First-principles data

[PBEsol] Sc3BPb [Pm-3m]: bulk modulus = 85 GPa
[HSE06] Ir2SbAsSe2 [P2_1] (remark: doubtful: it includes the strain energy of another functional's geometry): energy of mixing from IrSbSe and IrAsSe in the P213 structure = 30.84 meV/atom
[HSE06] Ni4Cr [I4/m]: elastic constant C33 = 311.9 GPa, elastic constant C44 = 141.8 GPa, Poisson's ratio (Hill average) = 0.331, longitudinal speed of sound in a polycrystal = 6.303 km/s, transverse speed of sound in a polycrystal = 3.165 km/s, elastic Debye temperature = 483.6 K
[PET-OMat-S (machine-learned potential)] BaGa4Ge3 [P4/mmm]: lowest optical phonon at the zone centre (negative if imaginary) = 35.66 cm⁻¹
[r2SCAN] Mo2Zr3TiC3 [P3m1]: density = 6.840 g/cm³, mean distance to the nearest neighbour = 2.202 Å, lattice constant a = 3.183 Å, lattice constant c = 15.20 Å, mean distance from the Zr site to its 3 nearest neighbours = 2.274 Å
[PBEsol] WB2 [R-3m]: volume = 9 Å³ per atom [measured: WB2 (P6/mmm): volume = 8.03 Å³/atom (diffraction)]
[r2SCAN+D3(BJ)] TlKSrO2 [C2/m]: hole mass (harmonic mean over directions) = 1.682 m_e, shear modulus (Hill average) = 23.13 GPa, Young's modulus (Hill average) = 58.19 GPa, highest zone-centre vibration of the computed cell = 449.5 cm⁻¹, energy of mixing from SrTl2O2 and SrK2O2 in the R-3m structure = -158.5 meV/atom, Poisson's ratio (Hill average) = 0.258
[LDA] AgMgKTe2 [I-4m2]: formation energy = -0.8 eV per atom
[LDA] MgCa2NSb [P4/mmm] (remark: without LO-TO splitting): highest zone-center phonon frequency = 473 cm⁻¹
[r2SCAN+SOC] TaNbPt2Pd8 [C2/m], +3% uniaxial strain along [100]: density of states within about 0.4 eV of the Fermi level = 0.590 states/eV per atom
[LDA] SnPb3Te4 [C2/m]: volume = 32 Å³ per atom
[MS-B86bl] NaCsS [P-6m2]: hole mass (harmonic mean over directions) = 1.068 m_e
[HSE06] AuIrBa2N [P4/mmm]: elastic constant C33 = 339.4 GPa, elastic constant C44 = 19.24 GPa, Poisson's ratio (Hill average) = 0.284, longitudinal speed of sound in a polycrystal = 3.589 km/s, transverse speed of sound in a polycrystal = 1.973 km/s, elastic Debye temperature = 223.7 K
[PBEsol] AlNi6As [P4/mmm]: lowest optical phonon at the zone centre (negative if imaginary) = 134.1 cm⁻¹
[PBEsol+D3] silicon carbide (SiC) [Cmmm], shear strain of +4.5% between the [010] and [100] directions: computed band gap = 0.0 eV [measured: unstrained SiC (phase not stated): band gap = 3.25 eV]
[r2SCAN] Na4Hg4TeSe3 [Cm]: formation energy = -0.7 eV per atom
[r2SCAN+rVV10] Zr3Te3SSe2 [Cm]: mean distance from S to its 3 nearest neighbours = 2.568 Å, mean distance from Te to its 3 nearest neighbours = 2.905 Å
[r2SCAN+SOC] VScB4 [Immm]: computed band gap = 0.0 eV
[HSE12s] Pt4Sc2YLaMg2 [C222]: computed band gap = 0.0 eV
[HSE06] In2V3ZrC2 [P3m1]: computed band gap = 0.0 eV
[vdW-DF2] cubic indium nitride, (001) biaxial strain, ε = +0.8%: energy relative to the unstrained cell = 0.748 meV/atom, mean in-plane stress, positive in tension = 0.931 GPa
[HISS] GaVO4 [I-4]: computed smallest direct gap = 6.088 eV
[HSE06] calcium peroxide (CaO2) [Immm]: computed band gap = 4.2 eV
[r2SCAN] AgInSe2O8 [C2/m]: volume = 15 Å³ per atom